r2SCAN with spin–orbit coupling gives RbLiZnS2 [I-4m2] a SO split-off energy of 0.074 eV, a valence-band spin splitting Δ$_{v}$ of 0.00 meV and an energy separation of the spin-split conduction bands of 0.00 meV.

r²SCAN predicts that monoclinic Bi1 Cl1 Cr1 O4 [C2/m, #12] has a Cl 3p orbital occupancy per atom of 5.4, a Cl 3p-band center vs. VBM (occupied states) of -1.20 eV, an O 2p orbital occupancy per atom of 4.7 and an O 2p-band center vs. VBM (occupied states) of -2.46 eV.

r²SCAN gives orthorhombic Mn5 Sb1 [Cmmm, #65] an absorption cross section per unit volume of a small sphere in water from 400 to 700 nm of 15 μm²/μm³ and an absorption cross section per unit volume of a small sphere in water from 700 to 1350 nm of 6.3 μm²/μm³.

HSE gives rhombohedral Co1 Cr1 La2 O6 [R$\bar{3}$, #148] a maximum absolute local magnetic moment on Cr (atomic-sphere integration) of 2.41 Bohr magnetons.

r2SCAN with spin–orbit coupling predicts that rhombohedral I6 Na2 Te1 [R$\bar{3}$, #148] has a valence-band spin splitting Δ$_{v}$ of 0.00 meV, a linear spin-splitting coefficient for holes of 0.00 eV Å, an energy separation of the spin-split conduction bands of 0.00 meV and a spin-splitting coefficient α for conduction electrons of 0.00 eV Å.

r²SCAN predicts that BaMg2RuGa [P4/mmm] has a bulk modulus of 55 GPa.

r2SCAN+rVV10 predicts that orthorhombic Bi1 Ca1 Sn1 [Cmcm, #63] has a lightness in the CIE L*a*b* color space of 85, a CIELAB a* of 1, a b* value of 0.00 and a chroma in the CIE L*a*b* colour space of 1.

HSE gives 12R-Mn3CeBa4O12 a computed minimum vertical gap between the valence and conduction bands of 3.81 eV.

r2SCAN with spin–orbit coupling predicts that tetragonal F4 Ge1 [I4/mmm, #139] has a valence-band spin splitting Δ$_{v}$ of 0.00 meV, a linear spin-splitting coefficient for holes of 0.00 eV Å, an energy separation of the spin-split conduction bands of 0.00 meV and a spin-splitting coefficient α for conduction electrons of 0.00 eV Å.

r2SCAN+U+rVV10 predicts that monoclinic Ag3 Br8 Mn2 [C2/m, #12] has a volume of 28.2 A^3/atom.

r2SCAN+U shifted to the HSE06 gap gives monoclinic Ca2 Fe1 O6 Sb1 [P2$_{1}$/m, #11] a refractive index at 589 nm for light polarized at 31° to a of 2.04, a principal index of refraction at λ = 589 nm with vibration direction 31° from c of 2.05 and a refractive index along the b axis at 589 nm of 2.12.

r²SCAN predicts that triclinic Cu1 O4 W1 [P$\bar{1}$, #2] has a dE_g/dP of 4.0 meV/GPa, a computed slope of E$_{g}$ versus the natural logarithm of volume of -0.22 eV, a computed direct band gap deformation potential ∂E$_{g}$,dir/∂ln V of 0.50 eV, a log-log slope of magnetic moment versus volume of 0.03 and a B of 56.2 GPa. When Cu1 O4 W1 (triclinic cuproscheelite, P-1) is measured, the bulk modulus is 139 GPa (high-pressure powder x-ray diffraction).

r²SCAN predicts that trigonal F4 In1 Na1 [P3$_{1}$, #144] has a bulk modulus of 57 GPa.

r2SCAN shifted to the HSE06 gap predicts that monoclinic Ca2 Gd1 O6 Ta1 [Pc, #7] has a direct optical absorption onset E$_{onset}$ at 1 μm⁻¹ of 6.16 eV, a computed absorption onset relative to the band gap of 0.14 eV, a direct optical absorption onset E$_{onset}$ at 10 μm⁻¹ of 6.39 eV, an absorption coefficient at 589 nm from direct transitions of 0.00 per μm and a photovoltaic efficiency limit of a 0.5 μm film from direct optical transitions of 0.0 %.

r2SCAN+rVV10 shifted to the HSE06 gap predicts that Ba2OSe [Pnma] has a direct optical absorption onset E$_{onset}$ at 1 μm⁻¹ of 3.16 eV, a computed absorption onset relative to the band gap of 0.18 eV, a direct optical absorption onset E$_{onset}$ at 10 μm⁻¹ of 3.77 eV, an absorption coefficient at 589 nm from direct transitions of 0.00 per μm and a photovoltaic efficiency limit of a 0.5 μm film from direct optical transitions of 2.8 %.

r²SCAN predicts that monoclinic In5 Mg3 [Cm, #8] has an E$_{f}$ of -0.05 eV per atom.